First-principles data

GeSi3Ti2 [C2, #5], -3% biaxial strain in the (001) plane
functional: PET-OMat-S (machine-learned potential)
volume: 13.9 Å³ per atom

Bi2BrEuO4 [P4/mmm, #123]
functional: DFT-PBE
volume: 18.4 Å³ per atom
experimental value: volume = 17.46 Å³/atom (diffraction)

NNb [P63mc, #186]
functional: DFT (LDA)
volume: 12.7 Å³ per atom
experimental value: NNb (Fm-3m): volume = 10.47 Å³/atom (diffraction)

AgAl2Cu [R3m, #160], +2% biaxial strain in the (11-20) plane
functional: PET-MAD-S 1.6 (machine-learned potential)
volume: 15.5 Å³ per atom

Nb2MoO6 [P42/mnm], -1.5% uniaxial strain along [001]
functional: PET-OMat-S (machine-learned potential)
remark: doubtful: it relaxed to a cell whose proportions differ from the given one's by over 8%
volume: 12.4 Å³ per atom

SbSe4V [P-6m2, #187], +2% biaxial strain in the (0001) plane
functional: PBE+D3(BJ)
volume: 22.8 Å³ per atom

BaBiHfNaO6 [F-43m, #216]
functional: DFT-PBE
volume: 14.8 Å³ per atom

F4MnTl [P-43m, #215]
functional: DFT-PBEsol
volume: 21.1 Å³ per atom